{"formula": "LiI", "sg": "Fm-3m", "case": "(110) surface, 6.3 Å film", "xc": "RPBE", "electron affinity [eV]": 2.2, "experiment": "LiI (Fm-3m): electron affinity = 1.4 eV"}
{"formula": "TiSSe", "sg": "P3m1", "case": "neutral Se vacancy, 27 atoms per supercell", "xc": "LDA", "electronic density of states near the Fermi level (within about 0.4 eV) [states/eV per atom]": 0.389}
{"formula": "CSi7", "sg": "R3", "case": "As substituting for Si (site 2 of 3), 1 out of 28", "xc": "PBEsol", "a-axis lattice constant [Å]": 8.753, "c-axis length [Å]": 5.644, "mean nearest-neighbor distance d_NN of the dopant site [Å]": 1.991, "relative change in volume per atom [%]": 0.315}
{"formula": "Pt3Sr2O8", "sg": "R-3m", "xc": "PBE", "directional harmonic mean hole mass ⟨1/m_h*⟩⁻¹ [m0]": 2.208}
{"formula": "Na6O2BrCl", "sg": "Fm-3m", "xc": "LDA", "conduction-band effective mass [m0]": 0.31}
{"formula": "γ-Ge3N4", "sg": "Fd-3m", "case": "C substituting for N, 1 out of 16", "xc": "LDA", "remark": "doubtful: the cell isn't fully relaxed", "substitution energy E_sub [eV]": 4.0}
{"formula": "Zn3S2Se", "sg": "Imm2", "case": "(010) facet, 17.3 Å slab", "xc": "HSE06@PBE", "computed smallest valence-to-conduction band gap at the same k-point [eV]": 2.969}
{"formula": "t-ZrO2", "xc": "r2SCAN", "volume per atom [Å^3/atom]": 11, "experiment": "volume = 11.13 Å³/atom (diffraction)"}
{"formula": "alpha-cristobalite-like CO2", "sg": "P41212", "case": "(100) facet, 8.0 Å slab", "xc": "r2SCAN", "electron affinity [eV]": 3.1}
{"formula": "hexagonal Fe2P", "xc": "PBEsol", "remark": "doubtful", "electronic density of states near the Fermi level (within about 0.4 eV) [states/eV per atom]": 1.011, "spin polarisation of the electronic states near the Fermi level [%]": -37.44}
{"formula": "TaZrC2", "sg": "R-3m", "xc": "PET-OMAD-S (machine-learned potential)", "formation energy [eV per atom]": -0.9}
{"formula": "Cu2Ca3O4Cl2", "sg": "I4/mmm", "case": "(101) facet, 7.6 Å slab", "xc": "LDA", "work function [eV]": 5.6}
{"formula": "Mo2GaLiO8", "sg": "P-1", "xc": "optB86b-vdW", "computed maximum gap around the Fermi energy [eV]": 3.417, "computed ε(lowest unoccupied) − ε(highest occupied) [eV]": 3.417}
{"formula": "PbCl2-type BaCl2", "xc": "r2SCAN", "formation energy [eV per atom]": -2.9, "experiment": "formation enthalpy = -858.6 kJ/mol"}
{"formula": "MoSeTe", "sg": "P3m1", "case": "atomically thin sheet, 2 monolayers", "xc": "LDA", "computed smallest valence-to-conduction band gap at the same k-point [eV]": 0.786}
{"formula": "wurtzite AlAs", "sg": "P63mc", "case": "(10-10) facet, 10.5 Å slab", "xc": "PET-OMat-S (machine-learned potential)", "surface formation energy [J m-2]": 0.6}